Within r²SCAN+rVV10, WTe$_{3}$O$_{9}$ (space group No. 148) is found to have a magnetic moment per atom of 0.00 μ_B/atom. Within r2SCAN meta-GGA, LaY(BH$_{4}$)$_{6}$ (space group No. 202) is found to have a G of 15 GPa and a Young's modulus of 38 GPa. Within r2SCAN meta-GGA, double perovskite La$_{2}$MgHfO$_{6}$ (temperature: 300) is found to have a lattice contribution to the thermal conductivity at 300 K, maximized over direction (Boltzmann equation, r2SCAN functional) of 4.33 W m⁻¹ K⁻¹, a directionally averaged lattice thermal conductivity κ$_{l}$ at 300 K for a monoisotopic composition (Peierls–Boltzmann equation, r2SCAN) of 4.02 W m⁻¹ K⁻¹, a four-phonon scattering rate of heat-carrying phonons normalized to their total rate at 300 K (Boltzmann equation, r2SCAN functional) of 5.3 %, a r2SCAN BTE mean free path Λ$_{50}$ at 50% thermal conductivity accumulation at 300 K of 58.9 nm, a lattice thermal conductivity κ$_{a}$ at 300 K from r2SCAN BTE calculations of 4.30 W m⁻¹ K⁻¹ and a lattice thermal conductivity along the b axis at 300 K (BTE, r2SCAN) of 3.59 W m⁻¹ K⁻¹. Li$_{12}$Ca$_{2}$La$_{2}$Te$_{3}$ (space group No. 129) (wavelength: 800, thickness: 10) was studied in DFT (PBEsol), where its minimum principal-axis plasma energy ħω_p,min equals 1.27 eV, its plasma frequency anisotropy ω$_{p}$,mid/ω$_{p}$,max along the principal axes equals 1, its width of the transparency window above the lowest plasmon equals 0.00 eV, its R at 800 nm equals 87 %, its plasmonic FOM (−Re ε/Im ε) at 800 nm equals 4.08 and its color coordinate L* equals 78. LiBa$_{3}$CeMgCd$_{4}$As$_{7}$ (space group No. 160) was studied in r2SCAN meta-GGA, where its G equals 32 GPa and its Young's modulus equals 79 GPa. The (11$\bar{2}$0) surface plane of In$_{3}$Al$_{2}$BiSb$_{4}$ (space group No. 160) was studied in r²SCAN+rVV10, where its E$_{vac}$ − E$_{VBM}$ equals 4.87 eV. Sc6Si10O29 (space group P-1) was studied in r2SCAN meta-GGA, where its static relative permittivity equals 8.9. Within r2SCAN meta-GGA, MgSn$_{2}$O$_{5}$ (space group No. 63) is found to have a lattice contribution to the thermal conductivity at 300 K, maximized over direction (Boltzmann equation, r2SCAN functional) of 11.99 W m⁻¹ K⁻¹. Nb$_{2}$In$_{7}$N (space group No. 166) was studied in DFT (PBEsol), where its magnetic moment per atom equals 0.00 μ_B/atom. Within HSE06+D3, delta-ZnCl$_{2}$ is found to have an average volume per atom of 24.3 Å^3/atom. When ZnCl2 (P21/c) is measured, the volume is 25.10 Å³/atom (diffraction). Within r²SCAN+rVV10, Er$_{2}$HfS$_{5}$ (space group No. 12) is found to have a bulk modulus K of 50 GPa. Within r²SCAN+U, NiTcO$_{3}$ (space group No. 148) is found to have an enthalpy of formation of -1.53 eV/atom.